First-principles data

## Ag₂BeGeS₄ [I4̄]
MS2 results
calculated smallest direct gap: 1.899 eV

## Hg₃Mg₃Se₄Te₂ [P3m1], at 3 gigapascals
r²SCAN0 results
calculated smallest direct gap: 1.312 eV

## AlInS₈W₂ [Cm]
HSE12s results
calculated smallest direct gap: 1.010 eV
median energy of the optical transitions: 2.892 eV

## Cd3Be2Se4Te [Imm2]
GW (G₀W₀@HSE06) results
calculated smallest direct gap: 1.981 eV

## silica [Cc]
evGW0@r²SCAN results
calculated smallest direct gap: 9.110 eV
measured: SiO2 (P42/mnm): optical gap = 8.75 eV (single crystal, 290 K, optical absorption threshold)

## Ca2NiN2 [C2/m], -1% uniaxial strain along [010]
HISS results
remark: doubtful
calculated smallest direct gap: 0.877 eV

## CsGaTe₂ [Ama2]
r²SCANh results
calculated smallest direct gap: 2.379 eV

## C16H11ClO [P1]
HSE06+D3 results
calculated smallest direct gap: 3.177 eV
hole mass (harmonic mean over directions): 2.984 m_e

## Al2GeS [I-42d], at 2 GPa
PBEsol+D3(BJ) results
calculated smallest direct gap: 1.422 eV

## GeMg₂N₄Zr [P2/m]
HSE06 hybrid DFT results
calculated smallest direct gap: 1.909 eV

## HgSe₃Zn₂ [P1], cell parameters taken from Zn₂HgS₃
DFT-LDA results
calculated smallest direct gap: 0.753 eV

## Ga₅InSe₃Te₃ [Cm]
vdW-DF-cx results
calculated smallest direct gap: 1.101 eV

## C₁₂H₇NO₃ [P1̄], at 3 gigapascals
HSE06+D3 results
calculated smallest direct gap: 2.755 eV

## As₇B₆Sc [R3], cell parameters taken from AlB₆As₇
GW (G₀W₀@HSE06) results
calculated smallest direct gap: 2.454 eV

## C₄F₁₂O₅Sb₂ [C2/c]
rVV10 results
calculated smallest direct gap: 3.673 eV

## Mg₂Pb₂Se₅Sn [I4mm]
TPSS results
calculated smallest direct gap: 0.626 eV